Computed values

- FeTi2VO6 (space group P1, #1): r²SCAN+U V/N 10.6 Å³/atom
- MgZnSiO4(010) (space group Pnma, #62): DFT-r2SCAN IP 5.41 eV
- CoNi3Si8 (space group Pm-3m), (111) surface, no spin: DFT-r2SCAN vacuum work function 4.83 eV
- AgCd2InS4 (space group Cmmm, #65): r²SCAN+rVV10 bulk modulus 83 GPa
- KCuHfTeSe2 (space group Cmcm, #63): DFT-HSE06 calculated electronic band gap 0.53 eV
- Mg7Ge9O24 (space group P1, #1): DFT-r2SCAN V/N 11.5 Å³/atom
- Ho3Pt2(2-1-16) (space group R-3, #148): DFT-r2SCAN vacuum work function 3.34 eV
- NaZn6TlGe8As16 (space group P1, #1): DFT-r2SCAN V/N 23.5 Å³/atom
- CaF2 (calcium fluoride) (space group Pnma, #62): a learned potential, on slabs that it relaxed and DFT didn't Wulff-averaged surface energy from slabs optimized by a machine learning interatomic potential without DFT relaxation 0.74 J/m2, surface area share of the dominant form in the equilibrium morphology (slabs relaxed by ML potential, not DFT) 25 %, flatness of the equilibrium crystal shape from slabs relaxed with a machine-learning potential rather than DFT 1.04, Wulff shape elongation (MLIP-relaxed slabs, no DFT relaxation) 1.09, Wulff particle sphericity Ψ (surface slabs relaxed by a machine-learning force field, not DFT) 0.95
- NaAlSiTeSe2S (space group P1): r²SCAN+rVV10 rigidity modulus 12 GPa, Young's modulus of elasticity 31 GPa
- CaY2MgAl2Hf2O12 (space group I-42d, #122): DFT-HSE06 calculated electronic band gap 6.62 eV
- CsLiCa2Re2O10 (space group P21): DFT-HSE06 calculated electronic band gap 3.51 eV
- CdZrO3 (cadmium zirconate) (space group Pna21, #33): DFT-r2SCAN calculated electronic band gap 3.21 eV
- ordered In1.5Al0.5O3 (space group Pna21, #33): DFT-r2SCAN formation energy from the elements -2.15 eV per atom
- Ti2Os3Si (space group Immm): DFT-r2SCAN magnetic moment 0.00 μB/atom
- HfSn2O4 (space group P42/mbc, #135): DFT-HSE06 calculated electronic band gap 2.67 eV
- CaAlGeN3(101) (space group P21, #4): DFT-r2SCAN semilocal ionization energy 5.28 eV, semilocal EA 1.45 eV
- NiPt3Si4(111) (space group Pm, #6), no spin: DFT-r2SCAN surface energy 1.40 J/m2
- W4NiSi8P16 (space group R3m, #160): r²SCAN+rVV10 formation energy from the elements -0.27 eV per atom
- AcSn3(0001) (space group P63/mmc, #194): DFT-r2SCAN vacuum work function 3.60 eV
- Hf3AlC (space group Pm-3m, #221): DFT-r2SCAN bulk modulus 156 GPa
- stannite CZGSe (space group I-42m, #121): DFT-HSE06 calculated lowest direct bandgap 0.88 eV, calculated band gap including spin-orbit coupling 0.80 eV, density 5.46 g/cm³, decomposition energy (negative if stable) 7 meV/atom [experiment: density = 5.54 g/cm³ (tetragonal stannite, calculated from X-ray cell); Cu2ZnGeSe4 (phase not stated): band gap = 1.6 eV (direct); Cu2ZnGeSe4 (I-4): band gap = 1.38 eV (powder, diffuse reflectance)]
- W16Mo15Sb (space group Immm, #71): DFT-r2SCAN rigidity modulus 139 GPa, Young's modulus of elasticity 359 GPa
- Fe2MnSi (space group Fm-3m), (110) surface: DFT-r2SCAN vacuum work function 4.71 eV